DFT results

| Crystal | Space group | System | Method | Result | observed |
|---|---|---|---|---|---|
| Li6SiAs | R-3m | - | a learned potential, which relaxed it where DFT didn't | V (MLIP-relaxed) 14.26 Å3/atom; formation energy E_f from a purely MLIP-based relaxation -0.492 eV/atom; MLIP hull distance at the MLIP-optimized geometry 57 meV per atom | - |
| Cs2MgSiO4 | I-4 | - | DFT (r2SCAN) | ρ 4.58 g/cc; energy relative to competing phases -26 meV per atom; cohesive energy per atom 5.02 eV/atom | - |
| sodium tetrachloropalladate | C2/m | - | r²SCAN+rVV10 | ρ 3.00 g/cc; energy relative to competing phases 23 meV per atom; cohesive energy per atom 3.22 eV/atom | - |
| Sr2SmTaO6 | P2_1/c | - | DFT (r2SCAN) | εs 28.8 | Sr2SmTaO6 (complex perovskite): static permittivity 27.7 (at microwave frequency) |
| Mg6Ti2SiC | P3m1 | - | DFT (r2SCAN) | solar absorptance of a flat surface 24 %; −ε′/ε″ (532 nm) 1.44; optical reflectance for 532 nm light 78 %; daylight transmittance at a film thickness of 10 nm 19 %; ΔR between polarizations at 532 nm 3 points | - |
| cesium hexafluorohafnate | Amm2 | - | DFT (r2SCAN) | magnetic moment 0.00 μB per atom | - |
| KPd3IrTe5 | R3m | - | r²SCAN+rVV10 | solar absorptance of a flat surface 41 %; intermediate-to-maximum principal plasma frequency ratio 1; average 400–700 nm optical absorption per particle volume for a small spherical nanoparticle in water 28.8 μm² per μm³ | - |
| lithium zinc iodide | Pnma | - | r²SCAN+rVV10 | ρ 4.49 g/cc; energy relative to competing phases 1 meV per atom; cohesive energy per atom 2.60 eV/atom | - |
| Ra3Mg2Hg | P-3m1 | - | PBEsol with the coupling to phonons | Sommerfeld constant γ 12.30 mJ/(mol K²) | - |
| wurtzite gallium nitride | P6_3mc | - | hybrid DFT (HSE06) | theoretical VBM–CBM gap 3.21 eV | band gap 3.39 eV (bulk) |
| NaAgSn2Te3 | R3m | - | DFT-PBE | ΔHf -0.35 eV/atom | - |
| K2NaBF6 | Fm-3m | - | r²SCAN, of the electrons alone, at long wavelengths | optical index n 1.438; linear birefringence 0.000 | - |
| Cs2ThCl6 | Fm-3m | - | r²SCAN+rVV10, under hydrostatic pressure | B (hydrostatic compression) 14 GPa | - |
| KNaTl2Te4 | I422 | - | hybrid DFT (HSE06) | theoretical smallest direct band-gap energy Eg,dir 0.70 eV | - |
| Ag2BeCl6 | C222 | - | r²SCAN+rVV10 | ρ 3.63 g/cc; energy relative to competing phases 43 meV per atom; cohesive energy per atom 2.92 eV/atom; DOS at the Fermi level 0.23 per eV per atom | - |
| Cu2HgI4 | I-4 | - | r²SCAN+D4, averaged at 300 K | direction-averaged hole mass 1.18 m_0 | - |
| β-vanadyl phosphate | - | temperature: 300 | Boltzmann equation in PBEsol | directionally averaged lattice thermal conductivity κl at 300 K from the phonon BTE with PBEsol force constants 4.77 W m-1 K-1; phonon thermal conductivity κph in the direction where it is lowest, from the Boltzmann equation with the PBEsol functional at 300 K 2.52 W m-1 K-1; ratio of highest to lowest directional lattice thermal conductivity at 300 K from the Boltzmann transport equation with PBEsol 3.40; average fractional linewidth Γ/ω at T = 300 K from the phonon BTE with PBEsol force constants 1.9 %; ratio of off-diagonal to total phonon thermal conductivity at 300 K in a PBEsol BTE calculation 11 % | - |
| Sr3P4 | Fdd2 | - | r²SCAN+rVV10 | magnetic moment 0.00 μB per atom | - |
| zinc hydroxyfluoride | Cc | - | DFT (r2SCAN) | high-frequency dielectric constant ε∞ 2.23; min. optical phonon freq. (Γ point) 69 1/cm; highest Γ-point phonon frequency including LO–TO splitting 3707 1/cm | - |
| NaN | I-4m2 | - | DFT (r2SCAN) | ρ 2.17 g/cc; energy relative to competing phases 108 meV per atom; DOS at the Fermi level 0.34 per eV per atom | - |
| YGaSi | P-6m2 | - | r²SCAN+rVV10 | magnetic moment 0.00 μB per atom | - |
| RbTlIn3Br5 | P1 | - | r²SCAN+rVV10 | ΔHf -1.01 eV/atom | - |
| Zr5Ti9S28 | C2/m | - | r²SCAN+rVV10 | εs 68.8 | - |
| ZnGeTe5 | I-4 | - | r²SCAN+rVV10 | atomic volume 31.1 Å3/atom | - |
| Ba10N5Br4Cl | R-3m | - | r²SCAN+rVV10 | theoretical Kane parameter Ep for the transition across the lowest direct bandgap 0.01 eV | - |
| thallium bismuth sulfide | R3m | - | r²SCAN+rVV10 | magnetic moment 0.00 μB per atom | - |
| CsLiPbGeO4 | Cmc2_1 | - | DFT (r2SCAN) | ρ 5.51 g/cc; energy relative to competing phases 43 meV per atom; cohesive energy per atom 4.33 eV/atom | - |
| Be4BN | I4_1/amd | - | DFT (r2SCAN) | magnetic moment 0.00 μB per atom | - |
| niobium carbide | P6_3/mmc | - | DFT (r2SCAN) | atomic volume 11.4 Å3/atom | NbC (Fm-3m): volume 11.16 Å³/atom (diffraction) |
| AlRhO3 | P6_3/mmc | temperature: 300, grain: 20 | DFT (r2SCAN) | lattice thermal conductivity along the most conductive direction at 300 K (BTE, r2SCAN) 102.90 W m-1 K-1; lowest principal lattice thermal conductivity at 300 K from the phonon Boltzmann equation with r2SCAN force constants 49.98 W m-1 K-1; r2SCAN Boltzmann-transport lattice thermal conductivity anisotropy (highest/lowest direction) at 300 K 2.06; isotopically pure average lattice thermal conductivity at 300 K (r2SCAN, BTE) 85.35 W m-1 K-1; ⟨Γ/ω⟩ (phonon BTE, r2SCAN, 300 K) 0.5 %; relative coherence contribution to the lattice thermal conductivity at 300 K (BTE, r2SCAN) 0.0 % | - |
| Cr3GeC | Cmcm | - | DFT (r2SCAN) | magnetic moment 0.00 μB per atom | - |
| LiScHf2N4 | I-4m2 | - | DFT-PBEsol | ΔHf -1.72 eV/atom | - |